NaHSeO4 [P21/c], +2.4% uniaxial strain along [001], other dimensions held by r²SCAN → ΔE vs. the undeformed cell 0.596 meV per atom, applied uniaxial stress (σ > 0 for tension) 0.998 GPa
Hf1 O8 Ti1 Zr2 [Pmm2, No. 25] by LDA (remark: doubtful) → effective mass of electrons 2.84 m_0
InGaS3 [R3c], +3% biaxial strain in the (0001) plane by SevenNet-l3i5+D3(BJ) (machine-learned potential) → lowest zone-center optical phonon frequency (negative if imaginary) 44.07 cm^-1
Mo5 N8 W3 [Pmm2, No. 25], Pmm2-type order, 56% pairs of dissimilar atoms by LDA → atomic volume 9.7 Å^3/atom
W3MoS3Se5 [P3m1], -3.6% biaxial strain in the (0001) plane by vdW-DF-cx (remark: doubtful) → hole conductivity effective mass (directional harmonic mean) 1.768 m_0
monoclinic Nb6C5 by LDA → cell parameter a 5.424 angstrom, b-axis lattice constant 9.373 angstrom, c 5.414 angstrom, ρ_calc 7.912 g/cc, average distance from each atom to its closest neighbor 2.127 angstrom, lattice angle β of the conventional cell 109.6 °; vs experiment: a = 5.447, b = 9.435, c = 5.447 Å (diffraction, on the paper's own axes)
C2 Ta1 V1 [P4/mmm, No. 123] by PBE → atomic volume 10.3 Å^3/atom
LaIn3 [Pm-3m] by r2SCAN+D3(BJ) → near-Fermi-level density of states (DOS, window half-width ≈ 0.2 eV) 0.501 states/eV per atom
Hf2Zr2NbN5 [I4/mmm], +1% biaxial strain in the (110) plane by PBE → cell parameter a 3.213 angstrom, c 23.02 angstrom, ρ_calc 9.820 g/cc, average distance from each atom to its closest neighbor 2.244 angstrom, shortest N–X distance (X in the first shell) 2.209 angstrom, maximum distance from N to its first-shell neighbors 2.367 angstrom
GaAlNSb [Pmm2] by r2SCAN+D3(BJ) → near-Fermi-level density of states (DOS, window half-width ≈ 0.2 eV) 0.279 states/eV per atom, mean Fermi velocity ⟨vF⟩ 8.052 10⁵ m/s
Ba2 Fe1 Mo1 Se6 [I4/m, No. 87] by PBEsol (remark: doubtful) → ΔHf -0.91 eV atom⁻¹
W2C (ditungsten carbide) [Pnnm, No. 58] by PBEsol → atomic volume 12.3 Å^3/atom
Mn1 Pt3 [Pm-3m, No. 221], at the lattice parameters of MnNi3 by vdW-DF-cx → near-Fermi-level density of states (DOS, window half-width ≈ 0.2 eV) 0.799 states/eV per atom, mean Fermi velocity ⟨vF⟩ 4.294 10⁵ m/s, near-EF spin polarization 44.82 %, largest on-site spin moment 2.981 μB; vs experiment: unstrained Mn1 Pt3 (Cu3Au type, Pm-3m): ordered moment = 3.6 μB (for Mn, 77 K, neutron diffraction and magnetization)
GeC (germanium carbide) [P3m1, No. 156], ε_biax = -3% in the (0001) plane by r²SCAN → ΔE vs. the undeformed cell 36.56 meV per atom, mean biaxial stress (tension positive) -17.43 GPa
Pt1 S4 Zr1 [P2/m, No. 10] by PBE+D3(BJ) → atomic volume 19.7 Å^3/atom
Mg1 Mn6 Sn6 [P6/mmm, No. 191], spin polarization neglected by PBEsol (remark: doubtful) → near-Fermi-level density of states (DOS, window half-width ≈ 0.4 eV) 1.654 states/eV per atom
Co3 Mn1 [R-3m, No. 166] by r²SCAN → net magnetization 2.21 μB/atom; vs experiment: Co0.75Mn0.25 (alloy, Fm-3m): saturation moment per atom = 0.5 μB (magnetisation)
NiWO4 (nickel tungstate) [P2/c, No. 13], -2.4% strain applied along the [001] axis by PBEsol → effective mass of electrons 0.96 m_0
O6 Pb2 Sn1 Ti1 [P4/mmm, No. 123] by PBE → hole conductivity effective mass (directional harmonic mean) 0.482 m_0
CeO2 (ceria) [P4_2/mnm, No. 136] by LDA → atomic volume 15.1 Å^3/atom; vs experiment: CeO2 (Fm-3m): volume = 13.18 Å³/atom (298 K, diffraction)
B1 In1 Sb2 [P-4m2, No. 115], -1.5% strain applied along the [001] axis by PBEsol → ΔE vs. the undeformed cell 1.408 meV per atom, applied uniaxial stress (σ > 0 for tension) -1.137 GPa
GeSi3C3Sn [P3m1] by optB88-vdW → calculated band-gap energy 0.00 eV
Ga1 O4 Y1 Zn1 [R3m, No. 160], ε_biax = -1.6% in the (10-10) plane by PBEsol → atomic volume 12.0 Å^3/atom
Cl1 N1 Zn2 [P3m1, No. 156] by PBE+D3(BJ) (remark: doubtful: the k-mesh, or the interpolation on it, may be too coarse; without LO-TO splitting) → highest phonon wavenumber at q = 0 (without LO–TO splitting) 585 cm^-1